LDA (VWN) run on rocksalt NiO, -0.75% biaxial strain in the (001) plane (remark: not the ground state) finished: D(E) averaged from about 0.2 eV below to about 0.2 eV above EF = 0.946 states/eV per atom, average Fermi velocity = 4.127 10⁵ m/s, largest on-site spin moment = 0.000 Bohr magnetons [measured: unstrained NiO (Fm-3m): ordered moment = 2.2 μB (for Ni, 300 K, magnetic X-ray scattering)]
SevenNet-l3i5 (machine-learned potential) run on monoclinic Sc4In3N7 (space group C2/m, monoclinic) (remark: without LO-TO splitting) finished: highest phonon wavenumber at q = 0 (without LO–TO splitting) = 550 cm-1
DFT-PBE run on tetragonal Lu2Ga2AlN5 (space group I4mm, tetragonal) finished: electron effective mass = 0.23 mₑ
DFT (LDA) run on monoclinic Ga2S3 (space group Cc, monoclinic) finished: V/N = 20 Å^3/atom [measured: volume = 21.34 Å³/atom (294 K, diffraction)]
DFT-PBE run on trigonal PbSiCSn (space group P3m1, trigonal) finished: E_form = 0.6 eV atom⁻¹
PET-MAD-S 1.6 (machine-learned potential) run on TiMoN2 (space group P-3m1) finished: elastic constant C44 = 233.2 GPa, Hill-averaged Poisson ratio = 0.235, longitudinal acoustic velocity (polycrystalline average) = 8.518 km/s, polycrystalline shear wave velocity = 5.011 km/s, elastic-constant Debye temperature TD = 770.2 K
HSE03 run on trigonal Mg2CdZn3O6 (space group P3m1, trigonal), +2.4% biaxial strain in the (11-20) plane, other dimensions held finished: calculated E_gap = 2.5 eV
MACE-MPA-0 (machine-learned potential) run on tetragonal RuFe2Pd (space group P4/mmm, tetragonal), at 6 GPa finished: V/N = 13 Å^3/atom
LAK run on VTa2Si6 (space group Fmmm) finished: D(E) averaged from about 0.2 eV below to about 0.2 eV above EF = 0.306 states/eV per atom
LDA (VWN) run on orthorhombic CoVAs2 (space group Pmn21, orthorhombic) finished: D(E) averaged from about 0.2 eV below to about 0.2 eV above EF = 0.828 states/eV per atom, near-EF spin polarization = 8.15 %, largest on-site spin moment = 0.786 Bohr magnetons
DFT-PBEsol run on tetragonal Ta5Si3, +0.8% biaxial strain in the (001) plane finished: V/N = 16 Å^3/atom [measured: unstrained Ta5Si3 (I4/mcm): volume = 15.44 Å³/atom (diffraction)]
DFT (LDA) run on monoclinic AgH4SbO4 (space group P2/m, monoclinic) finished: calculated E_gap = 0.6 eV